1. triclinic C₂₄H₂₃NO₅S [P1]: HSE06 calculated least direct gap 3.09 eV, calculated band gap with spin-orbit coupling 3.07 eV
2. cubic Sc₄C₃ [I-43d]: r²SCAN gap slope with pressure -28.1 meV/GPa, calculated gap slope with log volume 3.33 eV, calculated least direct gap slope with log volume 3.33 eV, hydrostatic bulk modulus 118 GPa [measured: bulk modulus 157 GPa]
3. K3Ca2H7 [I4/mmm]: r²SCAN energy above hull 32 meV/atom, cohesive energy 2.37 eV/atom, density 1.51 g/cm³
4. cubic Na₆ZnCl₈ [Fm-3m]: r²SCAN distance to the next valence band 0.00 eV